Calculated properties

Within rSCAN, RbAlSi (P-6m2) is found to have a hole effective mass m$_{h}$* harmonically averaged over directions of 0.266 m0. LiYAuIn (F-43m) was studied in MACE-MPA-0 (machine-learned potential), where its K$_{0}$ equals 81 GPa. In2Ga2SSe3 (Pm) (-3% biaxial strain in the (001) plane, other dimensions held) was studied in optB86b-vdW, where its theoretical direct band gap equals 1.108 eV. Within r2SCAN, W$_{2}$IrRu (I4/mmm) (keeping the W$_{2}$IrCo lattice) is found to have an avg. NN distance r$_{NN}$ of 2.694 Å and a mean distance d$_{avg}$ of the 12 nearest atoms from the Ru site of 2.701 Å. Within LDA, LiRuF$_{6}$ (P312) (+1.2% equibiaxial strain in (0001)) is found to have a total magnetic moment per atom of 0.38 μB per atom. Fe2NiGa (F-43m) was studied in PBEsol, where its total magnetic moment per atom equals 1.19 μB per atom. In experiments on Fe2NiGa (F-43m), the saturation moment per atom is 1.222 μB (inverse Heusler, Hg2CuTi type, SQUID magnetometry). Within r2SCAN, Mg2TeSe (P4/mmm) is found to have a cell volume per atom of 23.5 Å^3/atom. Within r2SCAN, PtZn$_{2}$Si (P6$_{3}$/mmc) is found to have a calculated density of 9.777 g/cc, an avg. NN distance r$_{NN}$ of 2.516 Å, a lattice constant a of 4.166 Å, a lattice parameter c of 7.999 Å and a mean distance d$_{avg}$ of the 3 nearest atoms from the Si site of 2.405 Å. Within HSE06, Ba$_{2}$GeO$_{4}$ (dibarium germanate) (Fddd) is found to have a lowest zone-centre optic mode frequency (negative when imaginary) of 46.67 cm^-1. NaTl$_{3}$Br$_{4}$ (Cmmm) (under uniaxial strain of +3% in the [010] direction) was studied in r2SCAN, where its maximum first-shell bond length around sodium equals 3.196 Å and its average lateral strain equals -0.407 %. Ti$_{2}$AlSiGe (Imm2) (keeping the Hf$_{2}$AlSiGe lattice) was studied in HSE06, where its theoretical electronic band gap equals 0.00 eV. Within PBEsol, NiCo2Si2 (P3m1) is found to have a cell volume per atom of 11.5 Å^3/atom.